We ran PBEsol on YFe<sub>24</sub>Ni<sub>23</sub> (Fmmm) and found that its atomic volume is 11 A^3/atom.
We ran r²SCAN+rVV10 on Cr<sub>3</sub>O<sub>5</sub> (Cmcm) and found that its atomic volume is 11 A^3/atom.
When Y<sub>2</sub>Cu<sub>5</sub>Be<sub>2</sub>Al<sub>3</sub> (C2/m) is calculated with HSEsol, the atomic volume is 15 A^3/atom.
When NaMg<sub>2</sub>HfZr<sub>2</sub> (P-6m2) is calculated with r²SCAN+rVV10, the atomic volume is 24 A^3/atom.
We ran PBEsol on Cs<sub>2</sub>SiSe<sub>3</sub> (C2/m) and found that its atomic volume is 36 A^3/atom.
We ran r2SCAN on Y<sub>4</sub>AlSi<sub>3</sub> (I4/mcm) and found that its atomic volume is 22 A^3/atom.
When RbCu<sub>2</sub>TaS<sub>4</sub> (C2/m) is calculated with r2SCAN, the atomic volume is 22 A^3/atom.
When LiReO<sub>4</sub> (lithium rhenate(VII)) (I4<sub>1</sub>/acd) is calculated with r2SCAN, the atomic volume is 14 A^3/atom. When LiReO4 (P-1) is measured, the volume is 14.47 Å³/atom (diffraction).
We ran r²SCAN+U on Sr<sub>5</sub>V<sub>3</sub>O<sub>13</sub> (P-6) and found that its atomic volume is 16 A^3/atom.
We ran r2SCAN on TlBaPtTaO6 (F-43m) and found that its atomic volume is 13 A^3/atom.
When BaGeC (R-3m) is calculated with r2SCAN, the atomic volume is 26 A^3/atom.
When CaYMgNbO<sub>6</sub> (P2<sub>1</sub>) is calculated with r2SCAN, the atomic volume is 12 A^3/atom.
When Pa<sub>2</sub>GeO<sub>6</sub> (C2/c) is calculated with r2SCAN, the atomic volume is 15 A^3/atom.
When Ag12Cd5AlSn5MoTe12Se12 (C2) is calculated with r²SCAN+rVV10, the atomic volume is 30 A^3/atom.
When Li2HgSnTe4 (I-4, #82) is calculated with r2SCAN, the atomic volume is 33 A^3/atom.
When KNi<sub>9</sub>Ge<sub>4</sub> (I4/mcm) is calculated with r2SCAN, the atomic volume is 13 A^3/atom.
When MoRhSi<sub>2</sub> (P2<sub>1</sub>) is calculated with r2SCAN, the atomic volume is 14 A^3/atom.
When P2Se3 (P21/c) is calculated with HSE06+D3, the atomic volume is 23 A^3/atom.
When Rb2Si3O7 (R-3m) is calculated with r2SCAN, the atomic volume is 12 A^3/atom.
When YMg<sub>3</sub>N<sub>3</sub> (P-31m) is calculated with r2SCAN, the atomic volume is 13 A^3/atom.
When Ca<sub>3</sub>Al<sub>2</sub>O<sub>5</sub>F<sub>2</sub> (I4/mmm) is calculated with HSEsol, the atomic volume is 11 A^3/atom.
We ran PBEsol on BaSc<sub>2</sub>Zr<sub>2</sub>C<sub>3</sub> (P2<sub>1</sub>/m) and found that its atomic volume is 21 A^3/atom.
When Ba<sub>2</sub>SrBeO<sub>4</sub> (P2<sub>1</sub>/m) is calculated with r²SCAN+rVV10, the atomic volume is 17 A^3/atom.
We ran r²SCAN+rVV10 on CdIn35Bi35O (Pm) (no spin) and found that its atomic volume is 30 A^3/atom.
When Sm<sub>2</sub>SiO<sub>4</sub>(SeO<sub>4</sub>) (P-1) is calculated with r²SCAN+rVV10, the atomic volume is 12 A^3/atom.
When CsGaH<sub>3</sub> (P-1) is calculated with r2SCAN, the atomic volume is 20 A^3/atom.
We ran r2SCAN on MnFeAs (F-43m) and found that its atomic volume is 15 A^3/atom. When MnFeAs (P4/nmm) is measured, the volume is 14.00 Å³/atom (diffraction).
When YTa<sub>3</sub>N<sub>6</sub> (P2<sub>1</sub>/m) is calculated with r2SCAN, the atomic volume is 11 A^3/atom.
When Ca<sub>12</sub>Bi<sub>8</sub>Sc<sub>11</sub>NbS<sub>16</sub> (P-3m1) is calculated with r²SCAN+rVV10, the atomic volume is 23 A^3/atom.
We ran r²SCAN+rVV10 on MgTaF<sub>7</sub> (Imma) and found that its atomic volume is 15 A^3/atom.
We ran r2SCAN on BaScThZrN<sub>4</sub> (P2/m) and found that its atomic volume is 15 A^3/atom.
When Cd<sub>3</sub>Sn<sub>2</sub>TeI<sub>4</sub>Br<sub>4</sub> (P-3m1) is calculated with r²SCAN+rVV10, the atomic volume is 33 A^3/atom.